Calculated properties

Rh2O3(III)-type In2O3 / DFT (PBEsol) (remark: without LO-TO splitting) / maximum zone-center phonon frequency (no LO-TO splitting): 595 cm-1 [measured: In2O3 (cubic bixbyite, Ia-3): highest zone-centre phonon = 636.2 cm⁻¹ (single crystal, 10 K, Raman spectroscopy)]
CsCrAs2S7 (space group C2) / SevenNet-l3i5 (machine-learned potential) (remark: not the ground state; without LO-TO splitting) / maximum zone-center phonon frequency (no LO-TO splitting): 403 cm-1